Crystal; Space group; System; Functional; Remark; Result; experiment
Ni3O4; Fd-3m; +3% biaxial strain in the (001) plane, other dimensions held; PBEsol; -; "DOS near E_F (about ±0.4 eV) 0.706 states/eV per atom; total energy per atom referenced to zero strain 23.21 meV/atom; average in-plane stress (tensile positive) 12.52 GPa"; -
In₃PAsSb; Imm2; -; r²SCAN+D3(BJ); -; lowest optical phonon frequency at Γ (imaginary shown as negative) 39.15 cm^-1; -
Nb2O5; P2/m; -; PBEsol; -; total energy with respect to the I4/mmm structure -143.5 meV/atom; -
LiCdH₂; P4/mmm; at 5 GPa; SevenNet-l3i5 (machine-learned potential); -; cell volume per atom 10 Å3/atom; -
K2CoI4; P21/m; -0.8% biaxial strain in the (001) plane; PBEsol; -; "maximum distance from Co to its first-shell neighbors 2.539 Å; out-of-plane strain normal to (001) 0.862 %"; -
S (sulfur); Pm3̄m; -; PET-OMAD-S (machine-learned potential); -; "Hill-averaged shear modulus G_H 19.60 GPa; modulus of elasticity (Hill average) 54.63 GPa; C11 133.8 GPa; C12 61.75 GPa; C44 12.72 GPa"; "S (Fddd): Young's modulus 19.5 GPa; S (amorphous, glassy): shear modulus 2.1 GPa (273 K)"
ordered W₀.₂₅Mo₀.₇₅S₁.₅Se₀.₅; Cm; +4.5% biaxial strain in the (100) plane, other dimensions held; GFN1-xTB (tight binding); doubtful: it relaxed to a cell whose proportions differ from the given one's by over 8%; m_e* 0.81 mₑ; -
Pb4SSe2Te; C2/m; -1% uniaxial strain along [010]; GFN1-xTB (tight binding); -; "total energy per atom referenced to zero strain 0.526 meV/atom; stress along the uniaxial loading direction (positive for tension) -0.643 GPa"; -
LiCuSn2; P-3m1; -; PBE; -; "a 4.236 Å; lattice constant c 5.506 Å; mass per unit volume 5.975 g cm⁻³; mean nearest-neighbour (NN) spacing 2.700 Å"; -
Ta₅NbC₆; Pmmm; -; rev-vdW-DF2; -; DOS near E_F (about ±0.4 eV) 0.315 states/eV per atom; -
BiFeS₃; R3m; -; PBEsol; -; "a 6.481 Å; lattice constant c 8.156 Å; mass per unit volume 6.061 g cm⁻³; mean nearest-neighbour (NN) spacing 2.324 Å; minimum distance from Fe to its nearest neighbors 2.250 Å; maximum distance from Fe to its first-shell neighbors 2.398 Å"; -
VMoSi₄; Cmmm; -; PET-OMat-S (machine-learned potential); without LO-TO splitting; highest phonon wavenumber at q = 0 (without LO–TO splitting) 409 cm^-1; -
Ti4Si3Ge; Fmmm; -1.2% uniaxial strain along [001]; r²SCAN; -; cell volume per atom 15 Å3/atom; -
HfZrNbS6; P3m1; +2.4% biaxial strain in the (0001) plane, other dimensions held; PBE+D3(BJ); -; "mean nearest-neighbour (NN) spacing 2.538 Å; minimum distance from S to its nearest neighbors 2.525 Å; maximum distance from S to its first-shell neighbors 2.553 Å"; -
ordered MgGe₀.₅Si₀.₅N₂; I4̄; -; PBEsol; -; "a 4.653 Å; lattice constant c 8.250 Å; mass per unit volume 3.818 g cm⁻³; mean nearest-neighbour (NN) spacing 1.855 Å; minimum distance from N to its nearest neighbors 1.758 Å; maximum distance from N to its first-shell neighbors 2.096 Å"; -
CuSn₃O₄; P4mm; at 1.5 GPa; r²SCAN+rVV10; -; DOS near E_F (about ±0.2 eV) 0.197 states/eV per atom; -
ordered Hf₁.₅Zr₀.₅N; Amm2; at 10 GPa; r²SCAN; -; "maximum distance from Zr to its first-shell neighbors 2.247 Å; volume strain ε_V -4.408 %"; -
TaMo₃; Pm3̄m; -; PBE; -; "DOS near E_F (about ±0.2 eV) 1.540 states/eV per atom; mean carrier speed at the Fermi energy 3.323 10⁵ m/s"; -
Y₃SiF₅; P6̄2m; -; optB88-vdW; doubtful: it includes the strain energy of another functional's geometry; heat of formation -3.3 eV/atom; -
ordered CdS₀.₂₅Se₀.₇₅; P4/mmm; -; PBEsol; -; cell volume per atom 22 Å3/atom; -
TaNbN2; Pmm2; -; SCAN; -; cell volume per atom 11 Å3/atom; -
GaAl₅As₆; Pmm2; +1% uniaxial strain along [010]; PBEsol; -; m_e* 0.33 mₑ; -
ordered CdS₀.₅Se₀.₂₅Te₀.₂₅; Cm; -2% biaxial strain in the (001) plane; Stillinger-Weber (force field); -; "total energy per atom referenced to zero strain 7.292 meV/atom; average in-plane stress (tensile positive) -2.187 GPa"; -
HfSeO; -; sheet, +2% biaxial strain in its plane; rVV10; -; "total energy per atom referenced to zero strain 12.88 meV/atom; mean normal membrane stress (tension positive) 2.707 N/m"; -
In₃P₂Sb; I4̄m2; at 4.5 GPa; PBEsol; -; lowest optical phonon frequency at Γ (imaginary shown as negative) 32.45 cm^-1; -
GaAlWO₆; P4̄2₁m; -; PBE; -; "mass per unit volume 6.734 g cm⁻³; mean nearest-neighbour (NN) spacing 1.916 Å; a 4.584 Å; lattice constant c 8.838 Å; mean distance d_avg of the 6 nearest atoms from the W site 1.932 Å"; -
Cu (copper); -; -1.5% biaxial strain in the (110) plane; PET-OMAD-S (machine-learned potential); -; cell volume per atom 11 Å3/atom; unstrained Cu (Fm-3m): volume 11.81 Å³/atom (diffraction)
Zr₂PtNi; P4/mmm; -; EAM (force field); doubtful: it relaxed to a cell whose proportions differ from the given one's by over 8%; cell volume per atom 18 Å3/atom; -
Hf2S3Se; -; sheet; r²SCAN; -; conduction band minimum below the vacuum level 5.1 eV; -
anatase hafnia; -; -3% biaxial strain in the (001) plane; PBE; -; static ε_r 12; unstrained HfO2 (phase not stated): static permittivity 25 (298 K)
Nb₃VC₂; P3m1; +1.5% shear strain between [1-100] and [11-20]; r²SCAN+D3(BJ); -; computed E_g 0.0 eV; -
NbWMo₂Se₈; P3m1; at 2 GPa; LDA; -; DOS near E_F (about ±0.4 eV) 0.212 states/eV per atom; -